Computed values

Mo2Tc [I4/mmm] / r2SCAN meta-GGA / density 10.53 g/cm³ / energy above competing phases 53 meV/atom / cohesive energy 5.79 eV/atom / states at Fermi level 0.86 per eV per atom
Zn2InPSe2 [P3m1], temperature: 300 / r2SCAN+rVV10 / lattice thermal conductivity along c at 300 K by the Boltzmann equation in r2SCAN 12.50 W/(m K)
BaGeO3 [P-1] / r2SCAN meta-GGA / electronic permittivity by r2SCAN 3.05
Ag$_2$LiSbS$_4$ [#31] / r2SCAN meta-GGA / shear modulus 12 GPa / Young's modulus 33 GPa
Cr2TiV2O10 [Pc] / r2SCAN+U / net magnetic moment 0.00 μB/atom
GaInZnGeAs$_4$ [#7], (010) slab / r2SCAN meta-GGA / ionization energy 5.12 eV
CsNaSnF$_6$ (cesium sodium tin fluoride) [#60] / HSE06 hybrid DFT / calculated band gap 7.84 eV
HgTaHS2 [P-6m2], element: Ta / a learned potential, harmonic, on a structure that the potential relaxed and DFT didn't / lowest optical phonon at Γ (negative if imaginary) by a learned potential 19 cm⁻¹ / highest phonon at Γ without the LO shift by a learned potential 1522 cm⁻¹ / lowest phonon among the waves that double the cell (negative if imaginary) by a learned potential 12 cm⁻¹ / most imaginary phonon (negative, or 0 if there is none) by a learned potential 0 cm⁻¹ / top of the phonon spectrum by a learned potential 1564 cm⁻¹ / mean phonon frequency by a learned potential 423 cm⁻¹
Rh$_2$SiAs$_2$Te [#4] / HSEsol / calculated band gap 0.92 eV
Mg$_2$Ti$_3$O$_8$ (magnesium titanium oxide) [#12] / r2SCANh (remark: without LO-TO splitting) / highest zone-center phonon frequency 733 cm-1
Be$_2$Ti$_6$BC$_6$ [#166] / phonons alone in r2SCAN, at 300 K / mean free path of electrons at 300 K in r2SCAN 15.6 nm
Mn-Fe-Ni compound Mn$_2$Fe$_3$Ni$_3$ [#166] / r2SCAN meta-GGA / net magnetic moment 2.36 μB/atom
MgCo$_2$As$_2$O$_8$ [#12] / r2SCAN+U / largest atomic moment 2.63 μB / magnetisation 0.00 T / lead of parallel spins over the best other order -9 meV per magnetic atom
CrIr$_2$O$_6$ (chromium iridium oxide) [#136] / r2SCAN+U / shear modulus 112 GPa / Young's modulus 295 GPa
Ir$_3$Rh$_2$AgSb$_4$Te$_2$Se$_6$ [#147] / DFT-LDA / bulk modulus 132 GPa
Ti$_5$SnTe$_2$ (titanium tin telluride) [#140] / r2SCAN+rVV10 / formation energy -0.51 eV/atom
Cu-Cd compound Cu$_3$Cd [#194] / r2SCAN meta-GGA / density 9.29 g/cm³ / energy above competing phases 61 meV/atom / cohesive energy 3.13 eV/atom / states at Fermi level 0.26 per eV per atom
TlBaLaSc2Se2S4 [Cc] / r2SCAN meta-GGA / shear modulus 26 GPa / Young's modulus 65 GPa
PbMg(TeO3)2 [No. 19] / r2SCAN meta-GGA / density 5.90 g/cm³ / energy above competing phases 43 meV/atom / cohesive energy 4.13 eV/atom
Pt2SiS6 [C2/m] / r2SCAN+rVV10 / density 5.85 g/cm³ / energy above competing phases 25 meV/atom / cohesive energy 4.49 eV/atom
Cd-Bi compound Cd$_5$Bi$_2$ [#166] / r2SCAN+D4 / highest plasma frequency of any direction 7.58 eV / resistivity times mean free path 11.9 10⁻¹⁶ Ω m² / resistivity times mean free path, along the best axis 9.5 10⁻¹⁶ Ω m² / resistivity times mean free path, along the worst axis 23.0 10⁻¹⁶ Ω m²
Pd$_2$SeS$_3$ [#4] / r2SCAN meta-GGA / shear modulus 22 GPa / Young's modulus 55 GPa
Hf$_2$N$_2$Te [#164] / r2SCAN meta-GGA / bulk modulus 150 GPa
MgNaRbBr$_2$Cl$_2$ [#14] / r2SCAN meta-GGA / volume 27.5 Å³/atom
Sc3MgAl7Ge [Pmmm], (113) surface / r2SCAN meta-GGA / work function 4.18 eV
NbRhGe (niobium rhodium germanide) [#216] / r2SCAN+rVV10 / volume 17.3 Å³/atom
NdZn$_2$Ge$_2$ (neodymium zinc germanide) [#139] / r2SCAN meta-GGA / volume 19.2 Å³/atom
epsilon-bismuth oxide, (120) slab / r2SCAN meta-GGA / surface energy 0.32 J/m2
AlWO4 [C2/m] / r2SCAN+U+rVV10 / calculated band gap 2.09 eV
sulvanite-type copper vanadium telluride, temperature: 300 / r2SCAN meta-GGA / lattice thermal conductivity along c at 300 K by the Boltzmann equation in r2SCAN 6.44 W/(m K)
In3S4 [P-3m1] / r2SCAN meta-GGA / volume 26.2 Å³/atom; vs lab value: In3S4 (Fd-3m): volume 22.02 Å³/atom (diffraction)
BeGa2GeN4 [Pmn21] / r2SCAN meta-GGA / density 5.60 g/cm³ / energy above competing phases 19 meV/atom / cohesive energy 4.75 eV/atom